First-principles data

With r2SCAN+rVV10, we obtain for trigonal Sn₃PtS₃Se₅ in P3m1 an a of 3.737 Å, a c lattice constant of 23.68 Å, a crystal density of 6.043 g/cm³ and a nearest-neighbor distance averaged over all atoms of 2.603 Å.

With DFT (r2SCAN), we obtain for orthorhombic ScSnF₅ in Immm an a of 4.070 Å, a unit-cell parameter b of 6.945 Å, a c lattice constant of 8.589 Å, a crystal density of 3.538 g/cm³ and a nearest-neighbor distance averaged over all atoms of 2.058 Å.

Calculations on tetragonal Fe₅PtCoNi₃ in P4mm with DFT (PBEsol) yield an a of 2.557 Å, a c lattice constant of 17.41 Å, a crystal density of 10.34 g/cm³, a nearest-neighbor distance averaged over all atoms of 2.479 Å, a shortest Fe–X distance (X in the first shell) of 2.444 Å and a first-shell Fe bond distance (max.) of 2.658 Å.

In experiments on NdZnPO (R-3m), a = 3.977, c = 30.975 Å (single crystal, single-crystal X-ray diffraction). Calculations on rhombohedral NdZnPO in R3̄m with DFT (PBEsol) yield an a of 3.909 Å, a c lattice constant of 30.36 Å, a crystal density of 6.364 g/cm³ and a nearest-neighbor distance averaged over all atoms of 2.335 Å.